Simulation summary

We ran DFT (r2SCAN) on tetragonal intermetallic Y2Ag (I4/mmm) and found that its theoretical electronic band gap is 0.00 eV. When rock-salt LaP (Fm-3m) is calculated with DFT (r2SCAN), the cell volume per atom is 28.0 Å³ per atom. Experiment gives it a volume of 27.34 Å³/atom (diffraction).